Calculated properties

crystal	symmetry	system	functional	volume [Å³ per atom]	observed
Ge2Au2Te5	P3m1	P3m1 order with 43% unlike pairs	PET-MAD-S 1.6 (machine-learned potential)	26	-
Ge3Si3N8	No. 6	-	MACE-MPA-0 (machine-learned potential)	12	-
Ti3MoSi4	Pm	-	MACE-MPA-0 (machine-learned potential)	15	-
SiO2	No. 141	-	DFT-PBE	9	SiO2 (P3221): volume 12.56 Å³/atom (298 K, diffraction)
PbSnSSe	No. 160	(0001) in-plane biaxial strain of -0.8%	PET-MAD-S 1.6 (machine-learned potential)	27	-
Cr3FeSi4	R3	-	DFT-PBEsol	12	-
BaCaW2O8	No. 82	-	DFT-PBEsol	15	-
Al4As3Sb	Amm2	-	DFT-r2SCAN	24	-
Ag5Ti2F13	No. 12	(001) in-plane biaxial strain of +0.5%	DFT-PBEsol	13	-
Ta3VO10	No. 6	-	MACE-MPA-0+D3(BJ) (machine-learned potential)	14	-
Nd2Mn3Ga9	No. 63	-	DFT-PBE	18	-
Na2MgSn	No. 194	(0001) in-plane biaxial strain of +3%	PET-OMat-S (machine-learned potential)	30	unstrained Na2MgSn (P63/mmc): volume 27.85 Å³/atom (293 K, diffraction)
MnTe	No. 36	+1.5% strain applied along the [010] axis	DFT-PBEsol	29	unstrained MnTe (P63/mmc): volume 25.08 Å³/atom (diffraction)
MnVO4	No. 14	(010) in-plane biaxial strain of +1.6%	DFT-PBE	10	-
Pb4GeSeTe4	R3m	-	GFN1-xTB (tight binding)	29	-
Pt3PdGe2Si2	No. 6	(001) in-plane biaxial strain of +3%	SevenNet-0 (machine-learned potential)	17	-